tetragonal KLaNb$_{2}$O$_{6}$ (space group P4/mmm) by MACE-MPA-0 (machine-learned potential) => lowest optical phonon at the zone centre (negative if imaginary) -51.55 cm⁻¹
MnBr$_{2}$, 2D slab, lattice parameters set to MnCl$_{2}$ values by DFT-HSE06 => ionization potential 6.98 eV
tetragonal CdIBr (space group P4/nmm) by DFT-r2SCAN => density of states within about 0.2 eV of the Fermi level 0.072 states/eV per atom
tetragonal La$_{2}$ScAlO$_{6}$ (space group I4/m), +1.5% (100) biaxial strain by rSCAN => hole mass (harmonic mean over directions) 1.030 m_e
hexagonal Hf$_{3}$Co$_{3}$GeSi$_{2}$ (space group P$\bar{6}$) by DFT (LDA) => density of states within about 0.2 eV of the Fermi level 0.657 states/eV per atom
trigonal Ga$_{4}$N$_{3}$P (space group P3m1) by GFN1-xTB (tight binding) => volume 15.6 Å³ per atom
In2CTe (space group R3m), +2% biaxial strain in the (0001) plane by DFT-PBEsol => strain normal to the (0001) plane -0.958 %
tetragonal Pt$_{5}$InAs (space group P4/mmm) by DFT-PBE => energy of formation -0.33 eV per atom
CaMg2Bi2 (space group P-3m1), on the lattice of CaMg2Sb2 by PBE0@PBE => calculated smallest direct gap 1.873 eV
monoclinic NiCuAl (space group Cm) by EAM (force field) (remark: doubtful: it relaxed to a cell whose proportions differ from the given one's by over 8%) => volume 13.2 Å³ per atom
Ge2BiInTe5 (space group R3m), at 3 GPa by rev-vdW-DF2 => lattice constant a 4.164 Å, lattice constant c 51.28 Å, density 7.161 g/cm³, mean distance to the nearest neighbour 2.918 Å, mean distance from the In site to its 6 nearest neighbours 2.994 Å
hexagonal CdGeN$_{2}$ (space group P$\bar{6}$m2) by r²SCAN+rVV10 => density of states within about 0.2 eV of the Fermi level 0.517 states/eV per atom
rock-salt HfC by DFT-r2SCAN => volume 12.5 Å³ per atom
cubic K$_{3}$TeF (space group Pm$\bar{3}$m), +2.4% (001) biaxial strain by PBE+D3(BJ) => mean electron mass 0.28 electron masses
trigonal ordered Ge$_{0.2}$Si$_{0.8}$C (space group P3m1) by GFN1-xTB (tight binding) => hole mass (harmonic mean over directions) 0.923 m_e, shear modulus (Hill average) 129.7 GPa, Young's modulus (Hill average) 318.9 GPa, elastic constant C11 387.7 GPa, elastic constant C12 116.5 GPa
VSSe, sheet, on the lattice of MoSSe by DFT-PBE => largest spin moment on one atom 0.767 μB
rhombohedral V$_{5}$CN$_{4}$ (space group R$\bar{3}$m), -1% (11$\bar{2}$0) biaxial strain by DFT-r2SCAN => density of states within about 0.2 eV of the Fermi level 0.710 states/eV per atom, energy relative to the unstrained cell 3.505 meV/atom, mean in-plane stress, positive in tension -6.534 GPa
monoclinic ordered Ge$_{0.5}$Si$_{2.5}$N$_{4}$ (space group Pm), sheared by +1.12% between the [001] and [010] axes by DFT-PBE => mean distance to the nearest neighbour 1.749 Å, shortest distance from Si to its first shell of neighbours 1.724 Å, longest distance from Si to its first shell of neighbours 1.768 Å
rhombohedral CaLa$_{2}$FeO$_{6}$ (space group R$\bar{3}$) by DFT-PBEsol => largest spin moment on one atom 1.731 μB
Zn2GaAl3O8 (space group Cm), -4.5% biaxial strain in the (010) plane, other dimensions held by PBE+D4 (remark: doubtful) => hole mass (harmonic mean over directions) 1.601 m_e
tetragonal NbZrO$_{4}$ (space group P$\bar{4}$m2), (110)-plane biaxial strain: -1.5%, cell clamped out of plane by MACE-MPA-0 (machine-learned potential) => energy relative to the unstrained cell 7.148 meV/atom, mean in-plane stress, positive in tension -7.022 GPa
trigonal CdHgSTe (space group P3m1), +1.6% (0001) biaxial strain by DFT-PBE => volume 32.4 Å³ per atom
hexagonal CoCu$_{3}$ (space group P$\bar{6}$m2) by DFT-PBE => net moment 0.40 μB per atom
hexagonal Zr$_{6}$FeTe$_{2}$ (space group P$\bar{6}$2m) by DFT-PBEsol => lattice constant a 7.738 Å, lattice constant c 3.558 Å, density 7.725 g/cm³, mean distance to the nearest neighbour 2.781 Å, shortest distance from Te to its first shell of neighbours 2.952 Å, longest distance from Te to its first shell of neighbours 3.011 Å [experimental value: a = 7.752, c = 3.626 Å (single crystal, single-crystal diffraction)]
ordered In$_{0.5}$Ga$_{0.5}$AlO$_{3}$ (space group Cm, no. 8) by MACE-MPA-0 (machine-learned potential) => bulk modulus 152 GPa
monoclinic NbTi$_{2}$VO$_{8}$ (space group Cm) by PET-OMat-S+D3(BJ) (machine-learned potential) (remark: without LO-TO splitting) => top optical phonon 850 cm⁻¹
HfTiN2 (space group P-6m2) by SevenNet-0 (machine-learned potential) => elastic constant C44 113.2 GPa, Poisson's ratio (Hill average) 0.311, longitudinal speed of sound in a polycrystal 6.673 km/s, transverse speed of sound in a polycrystal 3.491 km/s, elastic Debye temperature 527.4 K
monoclinic ordered Si$_{0.5}$Ge$_{0.5}$O$_{2}$ (space group P2$_{1}$/c), +0.75% (001) biaxial strain by DFT-PBE => volume 9.0 Å³ per atom
orthorhombic Pt$_{3}$Cu$_{3}$Si$_{2}$ (space group Pmmm) by PET-OMat-S (machine-learned potential) => bulk modulus 185 GPa
monoclinic NaLi$_{2}$Bi$_{3}$S$_{6}$ (space group C2/m), +3% (010) biaxial strain by MACE-MPA-0 (machine-learned potential) => volume 23.8 Å³ per atom
tetragonal InNi$_{3}$ (space group I4/mmm) by SevenNet-l3i5 (machine-learned potential) => shear modulus (Hill average) 48.12 GPa, Young's modulus (Hill average) 130.6 GPa, elastic constant C11 202.6 GPa, elastic constant C12 119.4 GPa, elastic constant C13 138.8 GPa, elastic constant C33 170.8 GPa
monoclinic La$_{3}$Ga$_{2}$Al$_{2}$Cl (space group Cm), uniaxial strain ∥ [010]: -0.8% by RPBE => density of states within about 0.4 eV of the Fermi level 0.422 states/eV per atom